PBEsol run on SiO2 (silicon(IV) oxide) (Pna2_1) finished: V/N = 15.1 Å3/atom [measured: SiO2 (P3221): volume = 12.58 Å³/atom (298 K, diffraction)]